Computed values

As₈Te₃ (R3̄m), at 2 GPa | r2SCAN+rVV10 (remark: doubtful: the k-mesh, or the interpolation on it, may be too coarse) | density of electronic states g(E) within roughly 0.4 eV on either side of the Fermi level: 0.210 states/eV per atom
CrZnO₂ (R3̄m) | PBEsol+DMFT | computed bandgap energy: 0.00 eV
ScTiPbN (P-3m1) | DFT (r2SCAN) | incompressibility: 119 GPa
Sc₂AlCo₃ (R3̄m) | DFT (r2SCAN) | incompressibility: 148 GPa
CsCl-type NiMn | DFT-PBEsol | unit cell dimension a: 2.869 Å | density ρ: 7.986 g cm⁻³ | mean nearest-neighbor separation: 2.485 Å | shortest Mn–neighbor distance in the first coordination shell: 2.485 Å | maximum distance from Mn to its first-shell neighbors: 2.485 Å; vs measured: a = 2.98 Å (diffraction)
Co₁₀CuPd (Cm) | DFT-PBEsol | Pd-site bond length averaged over the 12 nearest neighbours: 2.516 Å
InGa₃B₄Se₈ (P3m1) | BEEF-vdW (remark: doubtful: it includes the strain energy of another functional's geometry) | ΔEf: -0.09 eV per atom
Ni₂Pd₂SbAs (P4mm) | DFT-PBEsol | density of electronic states g(E) within roughly 0.2 eV on either side of the Fermi level: 0.775 states/eV per atom
IrCoCu₂Al₆ (P3m1) | MACE-MPA-0 (machine-learned potential) | shear modulus (VRH average): 76.76 GPa | Young's modulus E in the Hill approximation: 193.5 GPa | elastic stiffness coefficient c11: 227.7 GPa | elastic stiffness coefficient c12: 88.68 GPa | elastic stiffness coefficient c13: 72.72 GPa | elastic stiffness coefficient c33: 293.5 GPa
PdAgZnCd (F4̄3m) | hybrid DFT (HSE06) | density of electronic states g(E) within roughly 0.2 eV on either side of the Fermi level: 0.270 states/eV per atom | mean Fermi velocity ⟨vF⟩: 13.82 10⁵ m/s | shear modulus (VRH average): 18.26 GPa | Young's modulus E in the Hill approximation: 51.78 GPa | elastic stiffness coefficient c11: 110.3 GPa | elastic stiffness coefficient c12: 102.7 GPa
μ-W₆Fe₇ | DFT (LDA) | net magnetization: 0.28 μ_B/atom
BaMg₂AgSi (I4mm), +1% biaxial strain in the (001) plane | DFT (r2SCAN) | cell volume per atom: 25.4 A^3/atom
face-centered cubic argon | MN15-L (remark: doubtful) | hole effective mass (harmonic mean over directions): 3.435 mₑ
Ba2LaTaO6 (C2/m), -1% uniaxial strain along [100] | DFT-PBEsol (remark: doubtful) | hole effective mass (harmonic mean over directions): 1.366 mₑ
Mg₄ZnHgAs₄ (P3m1), -4.5% uniaxial strain along [0001] | DFT (LDA) | strong-absorption onset (α = 10 μm⁻¹): 1.326 eV | reflectance (589 nm): 44.23 % | real part of the complex refractive index at 589 nm: 4.566 | extinction coefficient at 589 nm: 1.329 | real part of the complex refractive index at 193 nm: 0.915 | extinction coefficient at 193 nm: 2.473
TiPt₂S₄Te₂ (C2/m) | r2SCAN+D3(BJ) (remark: doubtful: the gap is so narrow that the bands may be inverted) | hole effective mass (harmonic mean over directions): 0.373 mₑ
Nb₃VSe₁₀ (Pm) | PET-MAD-S 1.6+D3(BJ) (machine-learned potential) (remark: without LO-TO splitting) | highest-frequency Γ mode without LO–TO splitting: 333 cm-1
Ba₄NiBiO₈ (Cmmm), +4.5% uniaxial strain along [001] | DFT (r2SCAN) | maximum distance from O to its first-shell neighbors: 2.167 Å | mean transverse strain ε_trans: -1.010 %
CdSbTe2Cl (C2/m) | hybrid DFT (HSE06) | density ρ: 5.392 g cm⁻³ | mean nearest-neighbor separation: 2.808 Å | unit cell dimension a: 14.64 Å | unit-cell parameter b: 4.193 Å | lattice parameter c: 10.56 Å | conventional-cell β: 94.65 deg
β1-trinickel silicide, -2% biaxial strain in the (110) plane | hybrid DFT (HSE06) | cell volume per atom: 10.1 A^3/atom
Mg₂Pt₂Si₃ (C2/m) | DFT-PBEsol | cell volume per atom: 15.8 A^3/atom
ZrVSb (I4/mmm) | DFT (r2SCAN) | elastic stiffness coefficient c33: 228.9 GPa | elastic stiffness coefficient c44: 44.50 GPa | ν (Hill average): 0.330 | isotropic aggregate VP: 5.177 km/s | S-wave velocity of the polycrystalline material: 2.609 km/s | Debye temperature from elastic constants: 323.6 K
Np₂Rh₂Sn (P4/mbm) | PBEsol+SOC | density of electronic states g(E) within roughly 0.2 eV on either side of the Fermi level: 2.292 states/eV per atom | largest on-site spin moment: 2.766 μB | maximum magnitude of the site-projected orbital moment: 2.699 μB
rock-salt ZrN (Fm-3m) | DFT (r2SCAN) (remark: doubtful) | incompressibility: 264 GPa; vs measured: bulk modulus = 248 GPa